r2SCAN+rVV10 run on NaK₂SbSeS₃ (space group Pnma, #62) finished: static dielectric constant ε0 = 8.1
r2SCAN run on Y2Rh2Sn (space group P4/mbm) finished: E_form = -0.84 eV/atom
r2SCAN+U run on Pd₄CuO₅ (space group P4₂/m, #84) finished: V/N = 12.2 Å3/atom
G₀W₀@r2SCAN (with r2SCAN's spin-orbit coupling added) run on LiBiS2 (space group Pnma) finished: computed minimum direct band gap (G0W0+SOC) = 2.37 eV, computed G₀W₀+SOC gap difference Eg(direct) − Eg(fundamental) = 0.15 eV
Meep, on r2SCAN run on Ta3Sn (space group Pm-3n) finished: photomask dense-line image contrast = 94.0 %, mask's best-focus shift between two pitches = 6.9 nm
r2SCAN run on Al₂GeS (space group I-42d, #122) finished: largest principal value of the r2SCAN BTE lattice thermal conductivity tensor at 300 K = 17.40 W/(m K)
HSE06 run on cristobalite-type BAsO₄ (space group I-4, #82) finished: computed min. direct gap = 7.42 eV, computed band-gap energy (incl. SOC) = 6.96 eV, volumetric mass density = 3.56 g/cm3, ΔE vs. competing phases = -73 meV atom⁻¹ [expt.: density 3.64 g/cm³ (tetragonal, 298 K)]
r2SCAN run on Al₂Be₃Cu (space group P6₃/mmc, #194) finished: ρph(300 K) along the best-conducting direction (r2SCAN) = 9.59 micro-ohm cm, maximum-to-minimum directional resistivity ratio from the r²SCAN functional = 1.55, phonon-limited resistivity at 77 K from the Ziman formula (r2SCAN) = 0.84 micro-ohm cm, r2SCAN phonon-limited TCR at 300 K = 0.465 % per K, Drude relaxation time at 300 K (r2SCAN) = 13.5 fs, Drude plasma frequency calculated with r2SCAN = 5.37 eV
HSE06 run on Y₆BaSi₃B₆O₂₄F₂ (space group P3m1, #156) finished: computed energy band gap = 7.06 eV
r2SCAN run on GaTi₂Ge₃ (space group C2, #5) finished: bulk modulus B0 = 120 GPa
r2SCAN run on Y₃C₂ (space group R-3m, #166), spin-orbit: if heavy finished: ρ(300 K) for 8 nm × 8 nm wire (r2SCAN, SOC-corrected where applicable) = 44.7 micro-ohm cm
r2SCAN run on Zn₅Nd₂Ge₃ (space group P4mm, #99) finished: bulk modulus B0 = 83 GPa
r2SCAN run on MnCN₂ (space group P6₃/mmc, #194) finished: shear modulus = 34 GPa, Young's modulus = 92 GPa
r2SCAN run on Zr₅Cl₄(0001) surface (space group P-3m1, #164) finished: surface energy γ = 0.03 J/m²
r2SCAN run on HfO₂ (space group C2/m, #12) finished: V/N = 13.0 Å3/atom [expt.: HfO2 (P21/c): volume 11.53 Å³/atom (diffraction)]
r2SCAN+U run on NiPtO3 (space group P21/c) finished: bulk modulus B0 = 218 GPa